DFT results

HfTi7Si8 [Fmmm], +2% biaxial strain in the (100) plane by r2SCAN → volume 15.2 Å³/atom
monoclinic Hg2Cd2S2TeSe [Pm] by PBE → volume 29.8 Å³/atom
CuAu-I Al0.5Ga0.5As by LDA → volume 22.1 Å³/atom
orthorhombic ZrPbO3 [Pnma] by vdW-DF-cx → volume 14.2 Å³/atom [expt.: ZrPbO3 (Pbam): volume = 14.25 Å³/atom (300 K, diffraction)]
Fe2PtNi [Pmmm] by MACE-MPA-0 (machine-learned potential) → volume 12.9 Å³/atom
tetragonal Zn2HfSr [P4/mmm], -2% [001] uniaxial strain by PBE → volume 22.4 Å³/atom
tetragonal Ga2S2Te [I41md], at a pressure of 4 GPa by PBEsol → volume 22.7 Å³/atom
monoclinic Al4AsN3 [Cm] by r2SCAN → volume 13.0 Å³/atom
Ag2I3 [R-3c], at 4.5 GPa by PET-MAD-S 1.6 (machine-learned potential) → volume 28.5 Å³/atom
cubic ordered TlCl0.5Br0.5 [Fd-3m] by PET-OMAD-S (machine-learned potential) → volume 33.4 Å³/atom
rhombohedral Nb2Zr2HfN5 [R3m], -0.8% (0001) biaxial strain by r2SCAN → volume 11.3 Å³/atom
triclinic PbMo6Se4S4 [P-1], +1% (001) biaxial strain by PET-OMat-S (machine-learned potential) → volume 20.9 Å³/atom
orthorhombic Ni3FeMn2 [Pmmm] by PBEsol → volume 11.4 Å³/atom
monoclinic SnHfS2Se2 [Pm], +1.6% (100) biaxial strain by PBE+D3(BJ) → volume 24.0 Å³/atom
tetragonal PbPdAg2O4 [I-4m2], at a pressure of 1.5 GPa by PBE → volume 14.1 Å³/atom
orthorhombic ordered In0.5Ga0.5Se [I222] by PBE → volume 26.7 Å³/atom
SnSi4C5 [R3m] by MACE-MPA-0+D3(BJ) (machine-learned potential) → volume 11.4 Å³/atom
orthorhombic VNb2N3 [Pmn21] by PET-OMat-S (machine-learned potential) → volume 10.3 Å³/atom
ZrPCl [P-4m2], at 0.5 GPa by LDA → volume 20.2 Å³/atom
orthorhombic tridymite (SiO2) [C2221], +2.4% (001) biaxial strain by non-SCC DFTB (tight binding) → volume 14.6 Å³/atom [expt.: unstrained SiO2 (C2221): volume = 15.08 Å³/atom (diffraction)]
D022 NbAl3 [I4/mmm] by PET-MAD-S 1.6 (machine-learned potential) → volume 15.8 Å³/atom
orthorhombic TiZrBa2O6 [Pmm2], +1% (010) biaxial strain by PBE → volume 14.5 Å³/atom
TaNb2VO10 [Pm], at 12 GPa by PET-MAD-S 1.6 (machine-learned potential) → volume 12.6 Å³/atom
Re6CdGeC2 [P4/mmm] by PBEsol → volume 13.6 Å³/atom